Computed values

Task: estimate the HSE result for PbSiP$_{2}$ in P3m1, no. 156 (in the PbSiAs$_{2}$ lattice).
Answer: calculated VBM–CBM gap 0.0 eV

Q: What does GGA-PBE give for orthorhombic tridymite (silicon dioxide) in C222$_{1}$, no. 20 (+1% (001) biaxial strain)?
A: The calculated VBM–CBM gap is 5.4 eV.
Experiment gives unstrained SiO2 (amorphous, fused silica) a band gap of 9.0 eV (298 K).

Q: What does SCAN give for ZrGa3 in I4/mmm?
A: The calculated VBM–CBM gap is 0.0 eV.

Q: What does HSE06@PBE give for ordered Cd$_{0.5}$Zn$_{0.5}$Cl$_{2}$ in I$\bar{4}$, no. 82?
A: The calculated VBM–CBM gap is 5.0 eV.

Task: estimate the GGA-PBE result for ordered Mg$_{0.5}$Zn$_{0.5}$O in Pm, no. 6.
Answer: calculated VBM–CBM gap 1.7 eV
When Mg0.5Zn0.5O (alloy) is measured, the band gap is 4.5 eV (film).

Q: What does TPSS give for AlPS$_{4}$ (aluminium thiophosphate) in I$\bar{4}$, no. 82?
A: The calculated VBM–CBM gap is 2.6 eV.

Q: What does LDA (VWN) give for β-cobalt monoaluminide (+1% [111] uniaxial strain)?
A: The calculated VBM–CBM gap is 0.0 eV.
When unstrained CoAl (Pm-3m) is measured, the band gap is 0 eV (metallic, no gap).

Q: What does GGA-PBE give for MgTiO$_{3}$ (magnesium metatitanate) in R3m, no. 160 (remark: doubtful: the cell isn't fully relaxed)?
A: The calculated VBM–CBM gap is 2.0 eV.
Experimentally, MgTiO3 (R-3) has a band gap of 3.7 eV (298 K).

Task: estimate the HSE result for ScGaAlN$_{3}$ in P3m1, no. 156 (shear strain of +5.4% between the [1$\bar{1}$00] and [11$\bar{2}$0] directions).
Answer: calculated VBM–CBM gap 2.3 eV

Task: estimate the GGA-PBEsol result for Sc$_{2}$GaIn$_{3}$N$_{6}$ in Cm, no. 8 (-3% (100) biaxial strain).
Answer: calculated VBM–CBM gap 1.3 eV

Task: estimate the GGA-PBE result for Nb$_{6}$AsP$_{5}$ in Imm2, no. 44 (+2.4% [010] uniaxial strain).
Answer: calculated VBM–CBM gap 0.0 eV

Q: What does GGA-PBE give for RbLaS2 (rubidium lanthanum sulfide) in R-3m, rhombohedral (+0.8% uniaxial strain along [0001])?
A: The calculated VBM–CBM gap is 2.6 eV.
Experimentally, RbLaS2 (R-3m) has a band gap of 3.84 eV (doped, band edge in photoluminescence excitation).

Task: estimate the HSE03 result for SbNbO4 in Cmmm.
Answer: calculated VBM–CBM gap 0.9 eV
Experimentally, SbNbO4 (Pna21) has a band gap of 3.12 eV (powder).

Q: What does rVV10 give for Pb2Si4CGe5 in P3m1 (at 3 GPa)?
A: The calculated VBM–CBM gap is 0.0 eV.

Q: What does GGA-PBE give for HfZrO4 in P-4m2?
A: The calculated VBM–CBM gap is 4.3 eV.

Q: What does GGA-PBE give for A15 Mo3Ga in Pm-3n (at 4.5 GPa)?
A: The calculated VBM–CBM gap is 0.0 eV.
In the lab, Mo3Ga (A15, Pm-3n) at ambient pressure shows a band gap of 0 eV (a metal, no gap).